We ran r²SCAN on the neutral Ag_Li defect in LiAgBi2Se4 [P2/m] (32-atom supercell, referenced to the pure elements) and found that its formation energy E_f is 1.98 eV. We ran r²SCAN+D4 on the (010) surface of Be2HgZnS4 [Cm] (9.2 Å thin film) and found that its ionisation energy is 6.12 eV. We ran HSE on Zr5TaGe4 [P4/m] and found that its density of states within about 0.4 eV of the Fermi energy is 0.507 states/eV per atom. We ran r²SCAN on the (11-20) surface of TaWMo4Al2 [R-3m] (8.9 Å film) and found that its work function Φ is 4.62 eV. We ran MACE-MPA-0+D3(BJ) (machine-learned potential) on potassium incorporated on the rubidium sublattice in NbRbOBr₄ [C2] (1/4 substitution) and found that its energy of substitution is 0.02 eV. When BaAu2Sn2 [P4/nmm] is calculated with PET-OMat-S (machine-learned potential), the average volume per atom is 27.2 Å3/atom. In experiments on it, the volume is 25.76 Å³/atom (273 K, diffraction). We ran r²SCAN on a slab cut parallel to the (101) plane of CaCoSb2 (around 8 Å in thickness, indices relative to the ordered structure's axes, outermost Sb exchanged for Bi) and found that its density of states within about 0.2 eV of the Fermi energy is 0.483 states/eV per atom, its spin polarization near the Fermi level is -1.96 % and its maximum local spin moment is 1.348 Bohr magnetons. We ran r²SCAN on the (100) surface of PtPb2 [I4/mcm] (13.9 Å thin film) and found that its specific surface energy is 0.36 J/m². When ThPt2 [I4/mmm] is calculated with SOGGA, the calculated bandgap is 0.00 eV. Experiment gives it a band gap of 0 eV (metallic, no gap). When the (100) surface of NaAcPb2S4 [I4/mmm] (14.8 Å thin film) is calculated with HSE, the calculated bandgap is 1.65 eV. When the (110) surface of TaPt3Ni [C2/c] (8.5 Å thin film) is calculated with SOGGA, the work function Φ is 4.88 eV. We ran r²SCAN on Ag8Si3GeS12 [P1] and found that its average distance between Ge and its 4 nearest neighbours is 2.228 Å. When a (001) film of TaSn (about 11 Å thick, with Ga for the outermost Sn) is calculated with TM, the density of states within about 0.2 eV of the Fermi energy is 0.585 states/eV per atom. We ran PBEsol+DMFT on the Zn_Ga defect in L12 Fe3Ga (substituted fraction x = 1/8) and found that its largest screened d-shell local moment in the paramagnetic phase is 1.803 Bohr magnetons and its max. d-shell μ_inst is 2.336 Bohr magnetons. When MnPt5P [P4/mmm] is calculated with AM05, the density of states within about 0.4 eV of the Fermi energy is 0.454 states/eV per atom, the spin polarization near the Fermi level is 32.98 % and the maximum local spin moment is 3.868 Bohr magnetons. In the lab, it shows an ordered moment of 3.051 μB (for Mn, 9 K, powder neutron diffraction). When the (001) surface of RbSb [P212121] (12.7 Å thin film) is calculated with r²SCAN+rVV10, the calculated minimum direct energy gap is 1.093 eV. When bulk RbSb (P212121) is measured, the band gap is 0.88 eV. We ran r²SCAN on the (001) surface of Ba4PtP [C2/c] (6.3 Å film) and found that its work function Φ is 2.29 eV. We ran HISS on Al5P3Sb2 [Imm2] and found that its calculated minimum direct energy gap is 1.645 eV. When Ti substituting for Al (site 6 of 6) in Al3PAsSb [P1] (1 in 24) is calculated with HSE, the calculated largest energy gap near the Fermi level is 1.309 eV, the calculated electronic gap between occupied and empty levels is 1.309 eV, the net spin magnetisation per cell is 1 Bohr magnetons and the maximum local spin moment is 0.894 Bohr magnetons. We ran SevenNet-l3i5 (machine-learned potential) on the Pb_Ga defect in In5Ga3As8 [R3] (substituted fraction x = 1/6) and found that its energy of substitution is 0.50 eV. When SiSn [I213] is calculated with GGA-PBEsol, the density of states within about 0.2 eV of the Fermi energy is 0.421 states/eV per atom. We ran SCAN+rVV10 on the (010) surface of RbKC2 [Pnma] (14.3 Å thin film) (remark: doubtful: it includes the strain energy of another functional's geometry) and found that its specific surface energy is 0.33 J/m². We ran MS-PBEl on the neutral V_Ga defect (site 2 of 2) in CaGa4 [P-1] (25-atom cell, Ga-rich growth conditions) (remark: doubtful: it includes the strain energy of another functional's geometry) and found that its formation energy E_f is 0.67 eV. We ran r²SCAN+D3(BJ)-ATM on Sb substituting for Te in Mo3S3Se2Te [P3m1] (1 in 4) and found that its calculated electronic gap between occupied and empty levels is 0.000 eV. We ran HSE on the Li_Nb defect in cubic BaNbO3 (substituted fraction x = 1/8) (remark: doubtful) and found that its density of states within about 0.4 eV of the Fermi energy is 0.121 states/eV per atom. We ran DFT-LDA on PdAsO4 [I41md] and found that its density of states within about 0.4 eV of the Fermi energy is 0.329 states/eV per atom. We ran GGA-PBEsol on the (11-20) surface of RbLi2AcBi2 [P-3m1] (9.8 Å thin film) and found that its electron affinity is 2.74 eV. We ran DFT-LDA on the neutral Hf_i defect in Hf4SSe7 [Pm] (24-atom supercell, referenced to the pure elements) (remark: doubtful: it includes the strain energy of another functional's geometry) and found that its formation energy E_f is -1.73 eV. We ran HSE on the neutral V_Ga defect (site 4 of 4) in Ti3Ga5 [Pmmm] (cell size N_atoms = 32) and found that its density of states within about 0.4 eV of the Fermi energy is 0.396 states/eV per atom. We ran GGA-PBEsol on Mg2CoSn [P63/mmc] and found that its density of states within about 0.4 eV of the Fermi energy is 0.638 states/eV per atom. We ran r²SCAN+rVV10 on the neutral Pt_Al defect in PtPd2Al [Fmmm] (32-atom supercell, referenced to the pure elements) and found that its formation energy E_f is 3.26 eV. When the (001) surface of YZr2N3 [I4/mmm] (20.9 Å film) is calculated with optB86b-vdW, the density of states within about 0.2 eV of the Fermi energy is 0.242 states/eV per atom.